{"formula": "Zr₂TiNiSi₄", "sg": "Pm", "case": "(100)-plane biaxial strain: -1.5%", "xc": "DFT-PBE", "a [Å]": 5.264, "cell length b [Å]": 3.700, "unit-cell parameter c [Å]": 6.359, "ρ_calc [g/cc]": 5.410, "average nearest-neighbor distance [Å]": 2.504, "d_min(Ni–first shell) [Å]": 2.400}
{"formula": "Sn4PtSe10", "sg": "P-3m1", "case": "+1% uniaxial strain along [11-20]", "xc": "r2SCAN+rVV10", "a [Å]": 3.810, "unit-cell parameter c [Å]": 30.11, "ρ_calc [g/cc]": 6.365, "average nearest-neighbor distance [Å]": 2.671, "d_min(Pt–first shell) [Å]": 2.532, "longest Pt–neighbour distance in the first coordination sphere [Å]": 2.540}
{"formula": "CrGa₃Al₂", "sg": "R3̄c", "xc": "DFT-PBE", "a [Å]": 4.979, "unit-cell parameter c [Å]": 25.35}
{"formula": "FeCoPdNi", "sg": "Pmmm", "case": "uniaxially strained by -2% along [100]", "xc": "DFT-PBEsol", "a [Å]": 3.488, "cell length b [Å]": 3.623, "unit-cell parameter c [Å]": 3.711, "ρ_calc [g/cc]": 9.913, "average nearest-neighbor distance [Å]": 2.514, "d_min(Fe–first shell) [Å]": 2.514}
{"formula": "Fe₂NiPtB₄", "sg": "Pm", "case": "(001)-plane biaxial strain: -3%", "xc": "DFT-PBEsol", "a [Å]": 3.853, "cell length b [Å]": 3.019, "unit-cell parameter c [Å]": 5.710, "ρ_calc [g/cc]": 10.22, "average nearest-neighbor distance [Å]": 1.938, "d_min(B–first shell) [Å]": 1.796}
{"formula": "antimony", "sg": "Pm3̄m", "xc": "DFT-PBE", "a [Å]": 3.110, "ρ_calc [g/cc]": 6.719, "average nearest-neighbor distance [Å]": 3.110, "measured": "a = 3.16 Å (diffraction); Sb (α, R-3m): density 6.68 g/cm³"}
{"formula": "Ti₂TaNbN₄", "sg": "R3m", "case": "(0001)-plane biaxial strain: -1.6%", "xc": "DFT-r2SCAN", "a [Å]": 2.994, "unit-cell parameter c [Å]": 30.86, "ρ_calc [g/cc]": 8.852, "average nearest-neighbor distance [Å]": 2.134, "d_min(Ta–first shell) [Å]": 2.174, "longest Ta–neighbour distance in the first coordination sphere [Å]": 2.180}
{"formula": "α-alane (aluminum hydride)", "xc": "DFT-PBE", "remark": "doubtful", "a [Å]": 4.491, "measured": "a = 4.449, c = 11.804 Å (powder)"}
{"formula": "Ta₅CN₄", "sg": "R3̄m", "xc": "DFT-PBEsol", "a [Å]": 3.112, "unit-cell parameter c [Å]": 37.98, "ρ_calc [g/cc]": 15.21, "average nearest-neighbor distance [Å]": 2.183, "d_min(Ta–first shell) [Å]": 2.169, "longest Ta–neighbour distance in the first coordination sphere [Å]": 2.254}
{"formula": "ordered K₀.₅Na₀.₅Cl", "sg": "P3̄m1", "case": "(0001)-plane biaxial strain: -0.75%", "xc": "DFT-PBE", "a [Å]": 4.132, "unit-cell parameter c [Å]": 7.350, "ρ_calc [g/cc]": 2.032, "average nearest-neighbor distance [Å]": 2.956, "d_min(K–first shell) [Å]": 3.133, "longest K–neighbour distance in the first coordination sphere [Å]": 3.133, "measured": "unstrained K0.5Na0.5Cl (alloy, Fm-3m): density 2.0368 g/cm³ (directly measured bulk density, includes Schottky defects)"}
{"formula": "In2Ge2O7", "sg": "Fd-3m", "case": "at 4.5 GPa", "xc": "DFT-PBEsol", "a [Å]": 9.700, "ρ_calc [g/cc]": 7.086, "average nearest-neighbor distance [Å]": 1.941, "d_min(In–first shell) [Å]": 2.100, "longest In–neighbour distance in the first coordination sphere [Å]": 2.100, "volume change [%]": -1.997}
{"formula": "Ta₅NbN₆", "sg": "Cm", "case": "uniaxially strained by -2% along [010]", "xc": "DFT-PBE", "a [Å]": 10.51, "cell length b [Å]": 5.730, "unit-cell parameter c [Å]": 5.257, "ρ_calc [g/cc]": 13.10, "average nearest-neighbor distance [Å]": 2.091, "d_min(N–first shell) [Å]": 2.055}
{"formula": "ordered W₀.₅Mo₀.₅N", "sg": "P6̄m2", "case": "(0001)-plane biaxial strain: -2.4%", "xc": "DFT-PBEsol", "a [Å]": 2.764, "unit-cell parameter c [Å]": 23.13, "ρ_calc [g/cc]": 13.36, "average nearest-neighbor distance [Å]": 2.147, "d_min(N–first shell) [Å]": 2.137, "longest N–neighbour distance in the first coordination sphere [Å]": 2.169}
{"formula": "Nb₆As₅P", "sg": "C2", "case": "(001)-plane biaxial strain: +3%", "xc": "DFT-PBEsol", "a [Å]": 4.986, "cell length b [Å]": 11.87, "unit-cell parameter c [Å]": 7.591, "ρ_calc [g/cc]": 7.534, "average nearest-neighbor distance [Å]": 2.575, "d_min(As–first shell) [Å]": 2.579}
{"formula": "GaAlSe₃", "sg": "C2/m", "case": "pressure: 2 GPa", "xc": "DFT-PBE", "a [Å]": 16.22, "cell length b [Å]": 3.819, "unit-cell parameter c [Å]": 7.383, "ρ_calc [g/cc]": 4.969, "average nearest-neighbor distance [Å]": 2.447, "d_min(Se–first shell) [Å]": 2.388}
{"formula": "ordered W₀.₆Mo₀.₄", "sg": "C2/m", "case": "(010)-plane biaxial strain: -1%", "xc": "DFT-PBE", "a [Å]": 12.97, "cell length b [Å]": 4.529, "unit-cell parameter c [Å]": 2.724, "ρ_calc [g/cc]": 15.58, "average nearest-neighbor distance [Å]": 2.723, "d_min(Mo–first shell) [Å]": 2.722}